Within PET-OMat-S (machine-learned potential), the Y-Co-Ni-Ga compound Y4Co2NiGa in Pmm2, no. 25 is found to have a V/N of 20.9 Å³ per atom.

Within MACE-MPA-0 (machine-learned potential), GaSc4C2Sb in P-6m2, no. 187 is found to have a V/N of 17.7 Å³ per atom.

Li3AgLu4Te8 (lithium silver lutetium telluride) in P-3m1, no. 164 was studied in PBEsol, where its V/N equals 26.4 Å³ per atom.

Mg2Y3Sc in P4/mmm was studied in r2SCAN, where its V/N equals 28.3 Å³ per atom.

Within PBEsol, HfVO4 (hafnium vanadium oxide) in P2/c, no. 13 is found to have a V/N of 10.1 Å³ per atom.

Sc2In2S (scandium indium sulfide) in R-3m, no. 166 was studied in PBEsol, where its V/N equals 21.8 Å³ per atom.

Sc6IrSb2 (scandium iridium antimonide) in P-62m, no. 189 was studied in r2SCAN, where its V/N equals 22.4 Å³ per atom.

MoWS2Te2 in Pm, no. 6 was studied in r2SCAN+D3(BJ), where its V/N equals 21.3 Å³ per atom.

When KF (Fm-3m) is measured, the volume is 19.11 Å³/atom (diffraction). KF (potassium fluoride) in P63/mmc, no. 194 was studied in PBEsol, where its V/N equals 18.6 Å³ per atom.

RbNa2AsO4 in I222 was studied in MACE-MPA-0 (machine-learned potential), where its V/N equals 16.6 Å³ per atom.

Within PBEsol, NdNi2Ge2 (neodymium nickel germanide) in I4/mmm, no. 139 is found to have a V/N of 16.2 Å³ per atom.

Within PBEsol, V2ZrCrN4 (vanadium zirconium chromium nitride) in Pmmm, no. 47 (remark: doubtful) is found to have a V/N of 9.4 Å³ per atom.

Ni3C in P6322 was studied in PBEsol, where its V/N equals 9.5 Å³ per atom.

Within PBEsol, Ta7W in Cmmm is found to have a V/N of 17.4 Å³ per atom.

YScInN3 in Pmmn was studied in HSE06, where its V/N equals 12.8 Å³ per atom.

Within r2SCAN+D3(BJ)-ATM, Cu2HfSe3 in P21/m is found to have a V/N of 21.6 Å³ per atom.

Within HISS, SrPb2Se3 (strontium lead selenide) in C2/m, no. 12 is found to have a V/N of 29.8 Å³ per atom.

MgZnTe2 in I-42d was studied in r2SCAN, where its V/N equals 31.1 Å³ per atom.

the Ni-Rh-Al compound NiRh3Al8 in Pm-3m, no. 221 was studied in mBEEF, where its V/N equals 15.9 Å³ per atom.

Al6N5P in R3, no. 146 was studied in HSE06, where its V/N equals 11.7 Å³ per atom.

TiGaAl in I41/amd was studied in PBEsol, where its V/N equals 15.4 Å³ per atom.

Within PBEsol, Ag4Al3 in R-3m is found to have a V/N of 16.4 Å³ per atom.

Ag2HgGeSOTe2 in P1 was studied in r2SCAN (remark: doubtful: it relaxed to a cell whose proportions differ from the given one's by over 8%), where its V/N equals 24.4 Å³ per atom.

InAl3Sb4 (indium aluminum antimonide) in Cm, no. 8 was studied in PBEsol, where its V/N equals 30.6 Å³ per atom.